Within DFT (r2SCAN), monoclinic LuScMn₂Fe₂C₄ (C2, monoclinic) is found to have a mean separation ⟨d⟩ between manganese and its 4 closest neighbors of 1.918 Å and a mean separation ⟨d⟩ between iron and its 4 closest neighbors of 1.918 Å.

Within hybrid DFT (HSE06), a film, in (110) orientation, of Zr₂MnRh (thickness of about 11 Å, with substitution of the outermost Mn by Ti) is found to have a theoretical band gap of 0.00 eV.

Within hybrid DFT (HSE06), C40 tungsten disilicide is found to have a theoretical widest DOS gap near the Fermi level E_F of 0.469 eV and a theoretical occupied-unoccupied gap of 0.469 eV. In the lab, WSi2 (hexagonal, P6222) shows a band gap of 0.4 eV (film, thermal gap from intrinsic region above 800 K, metastable phase, sheet resistivity vs temperature).

A 2D form of trigonal mercuric bromide (HgBr₂) (P3̄m1, trigonal) (4 ML) was studied in r2SCAN+D3(BJ), where its theoretical band gap equals 2.10 eV. Measurements on bulk HgBr2 (Cmc21) find an optical gap of 3.6 eV (from a Tauc plot, at an unstated temperature, by diffuse reflectance).

Ca_Sr (site 2 of 2) in alpha-strontium metasilicate (C2/c, monoclinic) (substituted fraction x = 1/6) was studied in vdW-DF-C09 (remark: doubtful: it includes the strain energy of another functional's geometry), where its substitution energy E_sub equals 0.18 eV.

Within DFT (r2SCAN), tetragonal SrLa₄Te₅ (I4/mmm, tetragonal) is found to have a lattice parameter a of 4.607 Å and a unit cell dimension c of 32.73 Å.

Within hybrid DFT (HSE06), Ge_Ga in hexagonal Ti₆Ga₂P (P6̄2m, hexagonal) (substituted fraction x = 1/6) is found to have a N(E) within ~0.4 eV of E_F of 0.538 states/eV per atom.

The (100) surface of NiAl2 (Immm) (4.7 Å film) was studied in DFT-PBEsol, where its N(E) within ~0.2 eV of E_F equals 0.373 states/eV per atom.

Within rVV10, Bi substituting for Hf in HfPt2S6 (R-3) (1 in 4) (remark: doubtful: the moment doesn't fit the electron count, so bands are partly filled on this k-mesh) is found to have a total spin moment m_s of the cell of 0.750 μ_B and a maximum spin magnetic moment on a single atom of 0.073 μ_B.

orthorhombic BeZn₂Te₃ (100) (Imm2, orthorhombic) (8.4-Å-thick slab) was studied in SevenNet-0 (machine-learned potential), where its surface energy γ equals 0.25 J/m2.

Within hybrid DFT (HSE06), neutral V_Pd (site 4 of 7) in orthorhombic Pd₁₄CuBi (Amm2, orthorhombic) (32 atoms per supercell) is found to have a N(E) within ~0.4 eV of E_F of 0.882 states/eV per atom.

Within HSE06+D3(BJ), triclinic TaVSn₂Se₈ (P1̄, triclinic) is found to have a ΔE_f of -0.64 eV/atom.

Within DFT (LDA), orthorhombic SrAg₅Se₄ (100) (Immm, orthorhombic) (8.4-Å-thick slab) is found to have a CBM depth below vacuum of 4.35 eV.

W substituting for Nb in NbSe2Cl2 (P-1) (1 in 6) was studied in MS0, where its total spin moment m_s of the cell equals 0.999 μ_B and its maximum spin magnetic moment on a single atom equals 0.197 μ_B.

Neutral V_Bi (next to 3 Au and 3 Cu) in trigonal AuCu₃Sn₂Bi₂ (P3m1, trigonal) (32 atoms per supercell) was studied in DFT-PBEsol, where its N(E) within ~0.4 eV of E_F equals 0.403 states/eV per atom.

The (101) surface of Nb3B2 (P4/mbm) (4.3 Å film) was studied in hybrid DFT (HSE06) (remark: doubtful: it includes the strain energy of another functional's geometry), where its surface energy γ equals 3.59 J/m2.

Cr_V in a sheet of HfVS₂Se₂ (substituted fraction x = 1/6) was studied in DFT (r2SCAN), where its lattice parameter a equals 3.546 Å, its lattice constant b equals 6.125 Å, its vertical distance between the top and bottom atoms equals 3.132 Å, its average nearest-neighbor distance at the 6-coordinate dopant site equals 2.508 Å and its relative change in area per atom equals -0.020 %.

Within DFT (r2SCAN), neutral Al_Sb in hexagonal Y₆AlSb₂ (P6̄2m, hexagonal) (27 atoms per supercell) is found to have a N(E) within ~0.4 eV of E_F of 1.203 states/eV per atom.

SrAcO2I (I4mm) was studied in RS-DDH, where its theoretical widest DOS gap near the Fermi level E_F equals 5.074 eV and its theoretical occupied-unoccupied gap equals 5.074 eV.

rhombohedral K₅AuP₂ (112̄0) (R3̄m, rhombohedral) (11.1-Å-thick slab) was studied in DFT (r2SCAN), where its VBM depth below vacuum equals 2.23 eV.

rhombohedral Sr₂LaRh (112̄0) (R3m, rhombohedral) (10.4-Å-thick slab) was studied in r2SCAN+SOC, where its surface energy γ equals 0.53 J/m2.

trigonal ordered Na₀.₅Li₀.₅NbSe₂ (101̄0) (P3̄m1, trigonal) (9.1-Å-thick slab) was studied in SOGGA, where its electron work function equals 4.22 eV.

tetragonal Cs₂IrClBr₅ (100) (I4mm, tetragonal) (11.0-Å-thick slab) was studied in hybrid DFT (HSE06) (remark: doubtful: it includes the strain energy of another functional's geometry), where its surface energy γ equals 0.08 J/m2.

Mg substituting for Zn (9-fold site) in Ba2Zn2Al (C2/m) (1 in 12) was studied in DFT-PBEsol, where its N(E) within ~0.4 eV of E_F equals 0.785 states/eV per atom.